Computed values

1. V5CuSi2 (space group P-4m2): PET-OMat-S (machine-learned potential) volume 12.9 Å³ per atom
2. tetragonal Nb2VAu (space group P4/mmm): DFT-PBEsol volume 16.3 Å³ per atom
3. tetragonal ordered Mg0.4Hg0.6S0.8Se0.2 (space group I-4m2): DFT-HSE06 volume 25.4 Å³ per atom
4. orthorhombic BaMgSi (space group Pnma): rMS-RPBEl volume 28.4 Å³ per atom; vs experiment: BaMgSi (P4/nmm): volume 27.88 Å³/atom (diffraction)
5. monoclinic Y3Pt2Cd4 (space group C2/m): DFT-r2SCAN volume 23.0 Å³ per atom
6. orthorhombic ordered Mg0.4Hg0.2Zn0.4Te (space group Imm2): DFT-r2SCAN volume 31.9 Å³ per atom
7. monoclinic ordered CdI1.25Br0.75 (space group Pm): r²SCAN+D3(BJ) volume 33.7 Å³ per atom
8. TiRuNiPt (space group Pmmm): DFT-PBEsol volume 13.2 Å³ per atom
9. orthorhombic Sn4As3Se (space group Cmmm): DFT-r2SCAN volume 24.5 Å³ per atom
10. rhombohedral RhCo4 (space group R-3m): DFT-PBEsol volume 11.3 Å³ per atom
11. RuCu6Ni2 (space group Immm): MACE-MPA-0 (machine-learned potential) volume 12.0 Å³ per atom
12. Ta4CoNi (space group Cmme): EAM (force field) volume 15.6 Å³ per atom
13. monoclinic Ca2Ag3AuGe2S8 (space group P2): PET-OMAD-S (machine-learned potential) volume 21.2 Å³ per atom
14. orthorhombic Sc2Zn3Ge (space group Fmmm): DFT-r2SCAN volume 17.1 Å³ per atom
15. monoclinic Pd4Au3In2 (space group C2/m): SevenNet-l3i5 (machine-learned potential) volume 17.4 Å³ per atom
16. Mg4La4BiSb3O2 (space group Amm2): DFT-HSE06 volume 23.5 Å³ per atom
17. hexagonal Mn4ZnGaC2 (space group P-6m2): PET-OMat-S (machine-learned potential) volume 11.2 Å³ per atom
18. Cu4Zn2SnGeSe8 (space group Amm2): MACE-MPA-0 (machine-learned potential) volume 23.3 Å³ per atom
19. orthorhombic Cd2ZnSeTe2 (space group Cmc21): PET-OMAD-S (machine-learned potential) volume 29.8 Å³ per atom
20. monoclinic Cs2TiF4Cl2 (space group C2/m): DFT-PBEsol volume 26.5 Å³ per atom
21. monoclinic Na4GaI5 (space group C2/m): DFT-PBEsol volume 33.1 Å³ per atom
22. orthorhombic Au6CuAl2 (space group Fmmm): PET-OMat-S (machine-learned potential) volume 16.5 Å³ per atom
23. barytocalcite Ba0.5Ca0.5CO3: DFT-HSE06 volume 13.5 Å³ per atom; vs experiment: volume 13.32 Å³/atom (diffraction)
24. O3-NaCoO2 (space group R-3m): PET-OMat-S+D3(BJ) (machine-learned potential) volume 9.3 Å³ per atom
25. monoclinic ScTiPd3Au4 (space group Cm): DFT-r2SCAN volume 16.4 Å³ per atom
26. monoclinic Mg2V3O8 (space group C2/m): DFT-HSE06 volume 10.2 Å³ per atom
27. tetragonal LaBiO2Br2 (space group P4mm): DFT-PBEsol volume 20.5 Å³ per atom
28. monoclinic CaMgO6 (space group C2): DFT-HSE06 volume 10.7 Å³ per atom
29. Ba2MgS2I2 (space group I4/mmm): DFT-r2SCAN volume 32.1 Å³ per atom
30. monoclinic CaB2F8 (space group C2/m): r²SCAN+rVV10 volume 11.5 Å³ per atom; vs experiment: CaB2F8 (Pbca): volume 12.56 Å³/atom (diffraction)
31. Nb6CuAs2 (space group P-62m): AM05 volume 16.3 Å³ per atom
32. tetragonal PdPt2CoNi (space group P4mm): DFT-PBEsol volume 13.2 Å³ per atom